{"compound": "GaInPdBa", "space_group": "R3m, no. 160", "method": "PBEsol", "bulk elastic modulus [GPa]": 53}
{"compound": "wurtzite CdSe", "space_group": "P63mc", "system": "-0.75% uniaxial strain along [11-20]", "method": "MS-B86bl", "elastic strain energy [meV atom⁻¹]": 0.296, "uniaxial stress (tension positive) [GPa]": -0.339}
{"compound": "KGeO6I", "space_group": "P312, no. 149", "method": "HSE06", "computed smallest direct gap [eV]": 4.900, "Voigt–Reuss–Hill shear modulus [GPa]": 32.69, "polycrystalline Young's modulus (Hill) [GPa]": 83.63, "single-crystal elastic constant C11 [GPa]": 207.3, "single-crystal elastic constant C12 [GPa]": 90.25, "single-crystal elastic constant C13 [GPa]": 17.81}
{"compound": "Hg4SiGe3Te4", "space_group": "P3m1, no. 156", "method": "HSE06", "mean atomic volume [Å³/atom]": 29}
{"compound": "BiCdInCl6", "space_group": "P312, no. 149", "method": "HSE06", "mean atomic volume [Å³/atom]": 33}
{"compound": "InAlZn4La6", "space_group": "I4/mmm, no. 139", "method": "r2SCAN", "ΔHf [eV per atom]": -0.4}
{"compound": "In2BaTeSe3", "space_group": "C2, no. 5", "method": "r²SCAN+SOC", "effective mass of electrons [m_0]": 0.34}
{"compound": "Zn7Se6Te", "space_group": "Imm2", "method": "HLE17", "computed VBM–CBM gap [eV]": 1.6}
{"compound": "CaPt6B2", "space_group": "P6/mmm", "method": "MS2", "density of states within about 0.2 eV of the Fermi energy [states/eV per atom]": 0.292}
{"compound": "Ir2CuAl", "space_group": "Fm-3m", "method": "LDA", "bulk elastic modulus [GPa]": 270}
{"compound": "zinc-blende HgSe", "space_group": "F-43m", "system": "-2% biaxial strain in the (111) plane", "experimental value": "unstrained HgSe (F-43m): volume = 28.07 Å³/atom (diffraction)", "method": "PBEsol", "mean atomic volume [Å³/atom]": 28}
{"compound": "SnTi3", "space_group": "Pm-3m, no. 221", "system": "-0.8% isotropic strain within the (001) plane", "method": "PET-OMat-S (machine-learned potential)", "mean atomic volume [Å³/atom]": 18}